Computed values

Crystal & Symmetry & Case & Theory & Remark & Result & experiment \\
\hline
ilmenite-type sodium manganese trichloride & - & - & r2SCAN & - & largest atomic spin magnetic moment 4.574 Bohr magnetons & - \\
CrPd2O6 & C2/m, monoclinic & free-standing 2D crystal, 1 layer thick & rVV10 & - & largest atomic spin magnetic moment 1.776 Bohr magnetons & - \\
V3Se4 & C2/m & - & HISS & not the ground state & largest atomic spin magnetic moment 2.048 Bohr magnetons & - \\
Rb2CaBr4 & C2/m, monoclinic & S(Br) (next to 2 Ca), 1 out of 20 & PBEsol & doubtful: two programs disagree under PBEsol & largest atomic spin magnetic moment 0.668 Bohr magnetons & - \\
Mn2Cr3AlSe8 & R-3m, rhombohedral & - & vdW-DF-cx & - & largest atomic spin magnetic moment 4.490 Bohr magnetons & - \\
Ba2La2CoTe2O12 & R-3 & - & PBEsol+SOC & - & largest atomic spin magnetic moment 2.549 Bohr magnetons; maximum magnitude of the site-projected orbital moment 0.161 Bohr magnetons & ordered moment = 0.63 μB (for Co, 1.6 K, powder neutron diffraction) \\
InZnVF6 (11-20) surface & P312, trigonal & slab thickness = 5.3 Å & HSE06 & - & largest atomic spin magnetic moment 1.578 Bohr magnetons & - \\
Cs2OsCl5Br & I4mm, tetragonal & - & HSE06 & - & largest atomic spin magnetic moment 1.576 Bohr magnetons & - \\
Mg2Mo3O8 & P63mc & Fe substituting for Mg (4-fold site), 1 in 4 & r2SCAN+rVV10 & doubtful: this method may have relaxed the cell to another structure than the given one & largest atomic spin magnetic moment 3.645 Bohr magnetons & - \\
CsCaMnCl6 & C2, monoclinic & - & SCAN & - & largest atomic spin magnetic moment 3.785 Bohr magnetons & - \\
H4CoO2Br2 & C2/m & neutral H vacancy, 27-atom cell & HSE06 & doubtful: the result may have an error that comes from the set-up or the analysis & largest atomic spin magnetic moment 2.897 Bohr magnetons & - \\
Sr2MnGe2O7 & P-421m & - & r2SCAN & - & largest atomic spin magnetic moment 4.189 Bohr magnetons & ordered moment = 3.99 μB (for Mn, 2.5 K, neutron powder diffraction) \\
Ni3Se4O10Cl2 & C2/m, monoclinic & - & mBEEF & not the ground state & largest atomic spin magnetic moment 1.672 Bohr magnetons & - \\
MnPt3O8 & - & neutral V(Pt) in a sheet, 36-site supercell & HISS & not the ground state; doubtful & largest atomic spin magnetic moment 2.951 Bohr magnetons & - \\
KO2Cl & Cmcm, orthorhombic & Se(Cl), 1 out of 8 & PBEsol & doubtful: the result may have an error that comes from the set-up or the analysis & largest atomic spin magnetic moment 0.167 Bohr magnetons & - \\
MnAu3 & P63/mmc & (0001) surface, 7.0 Å film & HSE06 & not the ground state & largest atomic spin magnetic moment 4.603 Bohr magnetons & - \\
Sr2Ta2O7 & C2/m & Cl substituting for O (3-fold site), 1 in 21 & r2SCAN+rVV10 & doubtful: differences from other cells or methods may come from unequal k-meshes, smearings or other settings & largest atomic spin magnetic moment 0.232 Bohr magnetons & - \\
manganous bromide & P63mc, hexagonal & free-standing 2D crystal, 3 monolayers & EV93 & - & largest atomic spin magnetic moment 4.466 Bohr magnetons & - \\
SnH2F2 & P21 & Ga substituting for Sn, 1 in 6 & PBEsol & doubtful: differences from other cells or methods may come from unequal k-meshes, smearings or other settings & largest atomic spin magnetic moment 0.415 Bohr magnetons & - \\
CrGa2AlO6 & R3, rhombohedral & - & PBEsol+U & - & largest atomic spin magnetic moment 2.898 Bohr magnetons & - \\
corundum-type divanadium trioxide & - & Cl(O), 1 out of 24 & r2SCAN & doubtful & largest atomic spin magnetic moment 1.632 Bohr magnetons & - \\
MgV4S8 (001) surface & F-43m, cubic & slab thickness = 4.9 Å & HLE16 & - & largest atomic spin magnetic moment 2.178 Bohr magnetons & - \\
Li2MnTeO6 (100) surface & C2, monoclinic & slab thickness = 7.1 Å & HISS & - & largest atomic spin magnetic moment 2.756 Bohr magnetons & - \\
FeAs2O & Pmc21, orthorhombic & - & SOGGA & - & largest atomic spin magnetic moment 3.105 Bohr magnetons & - \\
Fe7GaN2 & Fm-3m, cubic & - & HSE06 & - & largest atomic spin magnetic moment 3.214 Bohr magnetons & - \\
Cu2Cr3TaS8 & R-3m, rhombohedral & - & HISS & not the ground state & largest atomic spin magnetic moment 2.995 Bohr magnetons & - \\
Co3Sn2Se2 & R-3m, rhombohedral & - & PBEsol & doubtful: the smearing may have much effect on the result & largest atomic spin magnetic moment 0.290 Bohr magnetons & - \\
Ca2CuFeO3S (100) surface & P4/nmm, tetragonal & slab thickness = 7.5 Å & HISS & - & largest atomic spin magnetic moment 4.078 Bohr magnetons & - \\
PbCuF4 & C2/m, monoclinic & - & PBEsol & - & largest atomic spin magnetic moment 0.690 Bohr magnetons & - \\
GdO2 (010) surface & C2/m, monoclinic & slab thickness = 7.8 Å & HSE06 & - & largest atomic spin magnetic moment 6.914 Bohr magnetons & - \\
Cd6Hg2PS7 & Amm2, orthorhombic & closely spaced impurity pair & PBEsol & - & largest atomic spin magnetic moment 0.000 Bohr magnetons & - \\
Al2Ge2O7 & P21/m, monoclinic & neutral V(Ge) (site 1 of 2), 44-site supercell & r2SCAN & - & largest atomic spin magnetic moment 0.756 Bohr magnetons & - \\